Computed values

Within PET-OMat-S (machine-learned potential), gamma-SnF<sub>2</sub> (ε<sub>biax</sub> = +1% in the (001) plane) is found to have a volume of 20 Å³ per atom. As measured, unstrained SnF2 (P212121) has a volume of 18.11 Å³/atom (diffraction). MoP (molybdenum phosphide) (I4<sub>1</sub>md, No. 109) (constrained to the TaP lattice) was studied in GGA-PBEsol, where its C13 equals 100.5 GPa, its C33 equals 241.1 GPa, its C44 equals 97.09 GPa, its polycrystalline Poisson's ratio ν (Hill average) equals 0.242, its polycrystalline P-wave velocity equals 6.530 km/s and its shear sound speed (polycrystalline) equals 3.807 km/s. Cs<sub>2</sub>InBiF<sub>6</sub> (cesium indium bismuth fluoride) (Fm-3m, No. 225) was studied in GGA-PBEsol (remark: doubtful), where its lowest zone-center optical phonon frequency (negative if imaginary) equals 21.91 1/cm. Hg8S4Te3Se (P3m1) was studied in PET-OMat-S (machine-learned potential), where its C44 equals 10.89 GPa.